Simulation summary

Fe$_{4}$O$_{5}$ (space group Cmcm) / PBE+U / shear modulus of a randomly oriented polycrystal 47.5 GPa / Young's modulus (isotropic average) 130 GPa / Poisson's ratio (polycrystalline average) 0.366 / elastic stiffness c11 305 GPa / elastic stiffness c12 110 GPa / elastic stiffness c13 103 GPa
wurtzite CdS / PBE+D3 / shear modulus of a randomly oriented polycrystal 15.7 GPa / Young's modulus (isotropic average) 43.2 GPa / Poisson's ratio (polycrystalline average) 0.377 / elastic stiffness c11 80.8 GPa / elastic stiffness c12 51.0 GPa / elastic stiffness c13 43.6 GPa [lab value: shear modulus = 15 GPa, Young's modulus = 42 GPa (hexagonal, polycrystal, 293 K), Poisson's ratio = 0.364 (isotropic average of measured elastic constants), C11 = 85.65 GPa (hexagonal, single crystal, 298 K), C12 = 55.4 GPa (greenockite, single crystal), C13 = 47.5 GPa (hexagonal, single crystal, 298 K)]
hexagonal Ti$_{5}$Si$_{3}$ / vdW-DF-cx / shear modulus of a randomly oriented polycrystal 97.4 GPa / Young's modulus (isotropic average) 239 GPa / Poisson's ratio (polycrystalline average) 0.229 / elastic stiffness c11 293 GPa / elastic stiffness c12 118 GPa / elastic stiffness c13 56.8 GPa [lab value: shear modulus = 96 GPa (single crystal, Hill average of elastic constants measured by resonance), Young's modulus = 234 GPa (single crystal, Hill average of elastic constants measured by resonance), Poisson's ratio = 0.22 (hexagonal D88 (Mn5Si3 type), single crystal, derived from measured single-crystal elastic constants), C11 = 285 GPa (hexagonal Ti5Si3, 298 K), C12 = 106 GPa (single crystal, rectangular parallelepiped resonance), C13 = 53.4 GPa (single crystal, rectangular parallelepiped resonance)]
osbornite (TiN) / optB88-vdW / shear modulus of a randomly oriented polycrystal 191 GPa / Young's modulus (isotropic average) 468 GPa / Poisson's ratio (polycrystalline average) 0.226 / elastic stiffness c11 600 GPa / elastic stiffness c12 127 GPa / elastic stiffness c13 127 GPa [lab value: shear modulus = 173 GPa (Brillouin scattering), Young's modulus = 450 GPa (298 K), Poisson's ratio = 0.25, C11 = 625 GPa (cubic), C12 = 165 GPa (cubic)]
MnSiO$_{3}$ clinopyroxene / BLYP / shear modulus of a randomly oriented polycrystal 26.2 GPa / Young's modulus (isotropic average) 73.0 GPa / Poisson's ratio (polycrystalline average) 0.395 / elastic stiffness c11 220 GPa / elastic stiffness c12 90.5 GPa / elastic stiffness c13 108 GPa
Y$_{3}$Ga$_{5}$O$_{12}$ garnet / vdW-DF-cx / shear modulus of a randomly oriented polycrystal 83.8 GPa / Young's modulus (isotropic average) 216 GPa / Poisson's ratio (polycrystalline average) 0.286 / elastic stiffness c11 273 GPa / elastic stiffness c12 116 GPa / elastic stiffness c13 116 GPa [lab value: shear modulus = 92 GPa (garnet, single crystal, average from measured elastic constants, Brillouin scattering), Young's modulus = 235 GPa (garnet, single crystal, average from measured elastic constants, Brillouin scattering), Poisson's ratio = 0.28 (garnet, single crystal, average from measured elastic constants, Brillouin scattering), C11 = 290 GPa (garnet), C12 = 117 GPa (garnet)]
YCu$_{2}$ (space group Imma) / revPBE+D3 / shear modulus of a randomly oriented polycrystal 26.2 GPa / Young's modulus (isotropic average) 72.1 GPa / Poisson's ratio (polycrystalline average) 0.375 / elastic stiffness c11 149 GPa / elastic stiffness c12 67.0 GPa / elastic stiffness c13 97.3 GPa
rock-salt LiCl (space group Fm-3m) / optB86b-vdW / shear modulus of a randomly oriented polycrystal 24.2 GPa / Young's modulus (isotropic average) 58.8 GPa / Poisson's ratio (polycrystalline average) 0.218 / elastic stiffness c11 62.9 GPa / elastic stiffness c12 20.7 GPa / elastic stiffness c13 20.7 GPa [lab value: shear modulus = 19.23 GPa (rock salt, 295 K, Hill average of single-crystal constants, ultrasonic pulse), Young's modulus = 47.97 GPa (NaCl structure, polycrystal, 298 K, Voigt-Reuss-Hill average of single-crystal constants, from single-crystal elastic constants), Poisson's ratio = 0.217 (rock salt, 300 K, Hill average of measured single-crystal constants, ultrasonic pulse), C11 = 49.27 GPa (single crystal, 295 K), C12 = 23.1 GPa (single crystal, 300 K)]
rock-salt EuS / r2SCAN0 / shear modulus of a randomly oriented polycrystal 38.0 GPa / Young's modulus (isotropic average) 92.2 GPa / Poisson's ratio (polycrystalline average) 0.215 / elastic stiffness c11 130 GPa / elastic stiffness c12 16.1 GPa / elastic stiffness c13 16.1 GPa [lab value: C11 = 130 GPa (ultrasonic velocity), C12 = 11 GPa (ultrasonic velocity)]
magnesite (MgCO3) (space group R-3c) / PBE+D3 / shear modulus of a randomly oriented polycrystal 66.3 GPa / Young's modulus (isotropic average) 165 GPa / Poisson's ratio (polycrystalline average) 0.246 / elastic stiffness c11 248 GPa / elastic stiffness c12 70.0 GPa / elastic stiffness c13 55.7 GPa [lab value: shear modulus = 67.93 GPa (calcite type, 298 K, Hill average of single-crystal stiffnesses, ultrasonic pulse), Young's modulus = 169.7 GPa (magnesite), Poisson's ratio = 0.25, C11 = 259 GPa (ultrasonic), C12 = 76 GPa (Brillouin scattering), C13 = 58.8 GPa (magnesite, 298 K)]
inverse spinel NiFe$_{2}$O$_{4}$ (space group Imma) / DFT-r2SCAN / shear modulus of a randomly oriented polycrystal 74.7 GPa / Young's modulus (isotropic average) 199 GPa / Poisson's ratio (polycrystalline average) 0.332 [lab value: NiFe2O4 (Fd-3m): shear modulus = 73.4 GPa (polycrystal, 298 K), Young's modulus = 180 GPa, Poisson's ratio = 0.327 (polycrystal, 298 K)]
CoP3 (space group Im-3) / PBE0 / shear modulus of a randomly oriented polycrystal 136 GPa / Young's modulus (isotropic average) 318 GPa / Poisson's ratio (polycrystalline average) 0.170 / elastic stiffness c11 354 GPa / elastic stiffness c12 63.8 GPa / elastic stiffness c13 63.8 GPa
cubic ZrN / DFT (LDA) / shear modulus of a randomly oriented polycrystal 167 GPa / Young's modulus (isotropic average) 418 GPa / Poisson's ratio (polycrystalline average) 0.256 / elastic stiffness c11 622 GPa / elastic stiffness c12 117 GPa / elastic stiffness c13 117 GPa [lab value: shear modulus = 159 GPa (NaCl type), Young's modulus = 340 GPa (sound velocity), Poisson's ratio = 0.26, C11 = 471 GPa (rock salt), C12 = 88 GPa (rock salt)]
tiemannite (HgSe) / DFT (LDA) / shear modulus of a randomly oriented polycrystal 15.0 GPa / Young's modulus (isotropic average) 41.4 GPa / Poisson's ratio (polycrystalline average) 0.381 / elastic stiffness c11 68.1 GPa / elastic stiffness c12 52.6 GPa / elastic stiffness c13 52.6 GPa [lab value: shear modulus = 14.8 GPa (isotropic average of measured elastic constants), Poisson's ratio = 0.361 (isotropic average of measured elastic constants), C11 = 69 GPa (0 K, 10 MHz ultrasonic pulse-echo), C12 = 51.05 GPa (0 K, 10 MHz ultrasonic pulse-echo)]
D03 Fe$_{3}$Ga / DFT (LDA) / shear modulus of a randomly oriented polycrystal 85.8 GPa / Young's modulus (isotropic average) 227 GPa / Poisson's ratio (polycrystalline average) 0.324 / elastic stiffness c11 258 GPa / elastic stiffness c12 195 GPa / elastic stiffness c13 195 GPa
B2 LaAg / RPBE / shear modulus of a randomly oriented polycrystal 15.1 GPa / Young's modulus (isotropic average) 40.8 GPa / Poisson's ratio (polycrystalline average) 0.349 / elastic stiffness c11 57.8 GPa / elastic stiffness c12 38.6 GPa / elastic stiffness c13 38.6 GPa [lab value: C11 = 60.3 GPa (270 K, elastic constant measurement), C12 = 43.2 GPa (270 K, elastic constant measurement)]
BaV$_{2}$O$_{6}$·H$_{2}$O (space group P2$_{1}$2$_{1}$2$_{1}$) / BLYP (remark: it relaxed far from the starting structure) / shear modulus of a randomly oriented polycrystal 13.5 GPa / Young's modulus (isotropic average) 31.4 GPa / Poisson's ratio (polycrystalline average) 0.164 / elastic stiffness c11 44.6 GPa / elastic stiffness c12 9.4 GPa / elastic stiffness c13 6.8 GPa
AgAuTe4 (space group P2/c) / OFR2 / shear modulus of a randomly oriented polycrystal 21.1 GPa / Young's modulus (isotropic average) 52.6 GPa / Poisson's ratio (polycrystalline average) 0.248 / elastic stiffness c11 63.9 GPa / elastic stiffness c12 26.1 GPa / elastic stiffness c13 22.9 GPa
Mn$_{2}$Al$_{3}$Si$_{3}$O$_{11}$(OH)$_{3}$ (space group P2$_{1}$/m) / PBE+U / shear modulus of a randomly oriented polycrystal 73.8 GPa / Young's modulus (isotropic average) 185 GPa / Poisson's ratio (polycrystalline average) 0.253 / elastic stiffness c11 197 GPa / elastic stiffness c12 81.6 GPa / elastic stiffness c13 75.0 GPa
dolomite CaMg(CO$_{3}$)$_{2}$ (space group R$\bar{3}$) / revPBE+D3 / shear modulus of a randomly oriented polycrystal 45.4 GPa / Young's modulus (isotropic average) 117 GPa / Poisson's ratio (polycrystalline average) 0.285 / elastic stiffness c11 197 GPa / elastic stiffness c12 65.1 GPa / elastic stiffness c13 56.1 GPa [lab value: shear modulus = 45 GPa (dolomite, isotropic polycrystal average), Young's modulus = 116.6 GPa (dolomite), Poisson's ratio = 0.295 (dolomite), C11 = 205 GPa (ultrasonic), C12 = 71 GPa (dolomite), C13 = 57.4 GPa (dolomite, 298 K)]
zinc-blende InSb (space group F-43m) / optB86b-vdW / shear modulus of a randomly oriented polycrystal 19.4 GPa / Young's modulus (isotropic average) 50.0 GPa / Poisson's ratio (polycrystalline average) 0.291 / elastic stiffness c11 56.8 GPa / elastic stiffness c12 31.4 GPa / elastic stiffness c13 31.4 GPa [lab value: shear modulus = 23 GPa (isotropic average), Young's modulus = 61.9 GPa (zincblende, isotropic polycrystal average), Poisson's ratio = 0.27 (sphalerite), C11 = 67.2 GPa (zincblende, 298 K), C12 = 36.45 GPa (300 K, ultrasound)]
alpha-Dy / RPBE / shear modulus of a randomly oriented polycrystal 26.2 GPa / Young's modulus (isotropic average) 64.1 GPa / Poisson's ratio (polycrystalline average) 0.225 / elastic stiffness c11 73.2 GPa / elastic stiffness c12 21.3 GPa / elastic stiffness c13 20.3 GPa [lab value: shear modulus = 24.7 GPa (α, hexagonal), Young's modulus = 63 GPa (293 K), Poisson's ratio = 0.238 (hcp), C11 = 74 GPa (hexagonal, single crystal, 298 K), C12 = 25.3 GPa (single crystal, 300 K), C13 = 22.33 GPa (hexagonal, single crystal, 298 K)]
211 MAX phase Ta$_{2}$AlC / vdW-DF-cx / shear modulus of a randomly oriented polycrystal 128 GPa / Young's modulus (isotropic average) 318 GPa / Poisson's ratio (polycrystalline average) 0.240 / elastic stiffness c11 353 GPa / elastic stiffness c12 122 GPa / elastic stiffness c13 135 GPa [lab value: shear modulus = 121 GPa (polycrystal, experiment), Young's modulus = 292 GPa (211 MAX phase), Poisson's ratio = 0.2 (211 MAX phase)]
gahnite (ZnAl$_{2}$O$_{4}$) / rVV10 / shear modulus of a randomly oriented polycrystal 100 GPa / Young's modulus (isotropic average) 256 GPa / Poisson's ratio (polycrystalline average) 0.275 / elastic stiffness c11 274 GPa / elastic stiffness c12 147 GPa / elastic stiffness c13 147 GPa [lab value: shear modulus = 95.1 GPa (gahnite, Voigt-Reuss-Hill average, Brillouin scattering), Young's modulus = 230 GPa (ceramic), C11 = 295 GPa (spinel, single crystal, 298 K, Brillouin scattering), C12 = 163 GPa (spinel, single crystal, 298 K, Brillouin scattering)]
MnP-type NiSi (space group Pnma) / B3LYP / shear modulus of a randomly oriented polycrystal 92.9 GPa / Young's modulus (isotropic average) 233 GPa / Poisson's ratio (polycrystalline average) 0.252 / elastic stiffness c11 269 GPa / elastic stiffness c12 133 GPa / elastic stiffness c13 88.8 GPa [lab value: NiSi (Pnma): Young's modulus = 132 GPa (average for polycrystalline thin film)]
CaFeSi$_{2}$O$_{6}$ hedenbergite / r2SCAN0 / shear modulus of a randomly oriented polycrystal 54.2 GPa / Young's modulus (isotropic average) 142 GPa / Poisson's ratio (polycrystalline average) 0.307 / elastic stiffness c11 222 GPa / elastic stiffness c12 91.3 GPa / elastic stiffness c13 69.1 GPa [lab value: shear modulus = 61.8 GPa (Brillouin scattering)]
cubanite (CuFe$_{2}$S$_{3}$) / r2SCAN+D3 (remark: D3 may have made this false) / shear modulus of a randomly oriented polycrystal 25.1 GPa / Young's modulus (isotropic average) 67.5 GPa / Poisson's ratio (polycrystalline average) 0.345 / elastic stiffness c11 116 GPa / elastic stiffness c12 49.3 GPa / elastic stiffness c13 51.0 GPa
rutile SnO$_{2}$ (space group P4$_{2}$/mnm) / B3LYP / shear modulus of a randomly oriented polycrystal 97.1 GPa / Young's modulus (isotropic average) 249 GPa / Poisson's ratio (polycrystalline average) 0.284 / elastic stiffness c11 240 GPa / elastic stiffness c12 155 GPa / elastic stiffness c13 140 GPa [lab value: shear modulus = 101.8 GPa (rutile), Young's modulus = 236 GPa (298 K), Poisson's ratio = 0.29 (298 K), C11 = 262 GPa (single crystal, ultrasonic pulse superposition), C12 = 177.2 GPa (cassiterite (rutile structure), 298 K), C13 = 155.5 GPa (cassiterite (rutile structure), 298 K)]
scheelite-type PbMoO$_{4}$ / revPBE / shear modulus of a randomly oriented polycrystal 16.3 GPa / Young's modulus (isotropic average) 44.6 GPa / Poisson's ratio (polycrystalline average) 0.368 / elastic stiffness c11 81.7 GPa / elastic stiffness c12 54.5 GPa / elastic stiffness c13 41.9 GPa [lab value: shear modulus = 24.45 GPa (298 K, Hill average from single-crystal elastic constants, ultrasonic pulse), Young's modulus = 66 GPa, Poisson's ratio = 0.35, C11 = 109.2 GPa (single crystal), C12 = 61.9 GPa (single crystal), C13 = 53 GPa (wulfenite, 298 K)]
Sr (space group Fm$\bar{3}$m) / B3LYP / shear modulus of a randomly oriented polycrystal 3.09 GPa / Young's modulus (isotropic average) 8.45 GPa / Poisson's ratio (polycrystalline average) 0.365 / elastic stiffness c11 12.9 GPa / elastic stiffness c12 9.2 GPa / elastic stiffness c13 9.2 GPa [lab value: shear modulus = 6.03 GPa, Young's modulus = 15.7 GPa (fcc, 300 K, annealed), Poisson's ratio = 0.28 (fcc, polycrystal), C11 = 17 GPa (from measured phonon spectra), C12 = 9.9 GPa (single crystal, 298 K)]
rock-salt CaSe (space group Fm$\bar{3}$m) / MS2 / shear modulus of a randomly oriented polycrystal 35.8 GPa / Young's modulus (isotropic average) 87.4 GPa / Poisson's ratio (polycrystalline average) 0.220 / elastic stiffness c11 117 GPa / elastic stiffness c12 19.4 GPa / elastic stiffness c13 19.4 GPa
rutile TiO2 (space group P42/mnm) / vdW-DF2 / shear modulus of a randomly oriented polycrystal 106 GPa / Young's modulus (isotropic average) 269 GPa / Poisson's ratio (polycrystalline average) 0.270 / elastic stiffness c11 247 GPa / elastic stiffness c12 159 GPa / elastic stiffness c13 135 GPa [lab value: shear modulus = 111.5 GPa (polycrystal, 298 K, density 4250 kg/m3, read from graph), Young's modulus = 283 GPa (rutile, ceramic), Poisson's ratio = 0.28 (296 K, purity 99.6%, sample density 4.01 g/cm3), C11 = 271.43 GPa (rutile, single crystal, 298 K), C12 = 176 GPa (rutile, single crystal, 293 K), C13 = 146 GPa]